Computed values

Within PET-MAD-S 1.6 (machine-learned potential), Ge2SSe [I4_1/amd] (at 2 GPa) is found to have a minimum optical phonon frequency ω_min at the Γ point (imaginary modes negative) of -130.7 cm⁻¹.
Sb2Ga2PAs3 [Pmm2] was studied in MS-B86bl, where its volume equals 27 Å3/atom.
CdSr2AsSb [Cmc2_1] (+1% biaxial strain in the (010) plane) was studied in PBEsol, where its volume equals 31 Å3/atom.
GaIn3Sc4Sr4 [I4mm] was studied in HSE06, where its minimum optical phonon frequency ω_min at the Γ point (imaginary modes negative) equals 62.17 cm⁻¹.
Mg6Ga3Si2Ge [C2] was studied in PBEsol, where its bulk modulus K equals 59 GPa.
HfV5 [P-3m1] (on the lattice of NbV5) was studied in BEEF-vdW, where its DOS near E_F (about ±0.2 eV) equals 1.646 states/eV per atom.
InGa3N3As [Cm] was studied in PBEsol, where its minimum optical phonon frequency ω_min at the Γ point (imaginary modes negative) equals 68.23 cm⁻¹.
AlLa2Si [Pmc2_1] was studied in PBEsol, where its bulk modulus K equals 60 GPa.
Al6GaBN8 [P-4m2] was studied in mBJ (remark: doubtful), where its harmonic average of the effective mass of holes over crystal directions equals 0.731 m0.
BiLuSrBaO6 [F-43m] was studied in BLYP+D3, where its calculated bandgap energy equals 1.0 eV.
SiN2 [Pa-3] (-1% uniaxial strain along [111]) was studied in PBEsol, where its volume equals 7 Å3/atom.
VSiSb [P4/nmm] was studied in LDA, where its DOS near E_F (about ±0.2 eV) equals 0.270 states/eV per atom.
monoclinic TaInO4 (+1% uniaxial strain along [010], other dimensions held) was studied in r2SCAN (remark: without LO-TO splitting), where its highest phonon wavenumber at q = 0 (without LO–TO splitting) equals 811 cm⁻¹. When unstrained TaInO4 (P2/c) is measured, the highest zone-centre phonon is 829 cm⁻¹ (powder, Raman scattering).
GeBi2Te4 [R-3m] was studied in GFN1-xTB (tight binding) (remark: without LO-TO splitting), where its highest phonon wavenumber at q = 0 (without LO–TO splitting) equals 181 cm⁻¹. When it is measured, the highest zone-centre phonon is 159.8 cm⁻¹ (single crystal, 4 K, Raman scattering).
Within HSE06, Zn2PbCs2S4 [C2/m] is found to have a calculated bandgap energy of 2.3 eV.
Within r2SCAN, AgCuZrMg [F-43m] is found to have a calculated density of 6.796 g/cm³, a mean NN distance of 2.834 Å, a lattice parameter a of 6.546 Å and a mean Cu-site bond distance (CN = 8) of 2.834 Å.
SrCaSb [I4/mmm] was studied in PET-OMAD-S (machine-learned potential), where its G_VRH equals 21.82 GPa, its modulus of elasticity (Hill average) equals 52.56 GPa, its elastic stiffness constant C11 equals 51.20 GPa, its elastic stiffness constant C12 equals 9.85 GPa, its elastic stiffness constant C13 equals 17.14 GPa and its elastic stiffness constant C33 equals 87.25 GPa.
Within HSE06, HfY2N3 [P-3m1] is found to have an elastic stiffness constant C33 of 408.3 GPa, an elastic stiffness constant C44 of 159.8 GPa, a ν_H of 0.202, a v_L (polycrystal) of 7.055 km/s, a polycrystalline transverse sound velocity of 4.310 km/s and a Debye characteristic temperature from elastic data of 597.7 K.
Within r2SCAN, PbSr2GeO4 [Pmm2] is found to have a maximum zone-centre vibrational frequency of the computational cell of 741.9 cm⁻¹.
Within PBEsol, NiTe [Cmcm] (on the lattice of PtTe) is found to have a DOS near E_F (about ±0.2 eV) of 0.781 states/eV per atom, a mean Fermi velocity ⟨v_F⟩ of 3.984 10⁵ m/s, an unscreened plasma energy averaged over polarisation directions of 4.411 eV and a ρ × λ (directional average) of 12.56 10⁻¹⁶ Ω m².
AlScN2 [P-4m2] was studied in PBEsol, where its volume equals 12 Å3/atom.
Within r2SCAN, PdIrV [P6_3/mmc] is found to have a minimum optical phonon frequency ω_min at the Γ point (imaginary modes negative) of 50.19 cm⁻¹.
Within r²SCAN0, 2H-SiC [P63mc] is found to have a calculated bandgap energy of 4.1 eV. Experiment gives it a band gap of 3.3 eV (2H, indirect).
LiSb3O4Cl2 [Amm2] (+3% biaxial strain in the (100) plane, other dimensions held) was studied in vdW-DF3-opt2, where its strain energy per atom equals 11.64 meV/atom and its mean biaxial stress (tension positive) equals 3.584 GPa.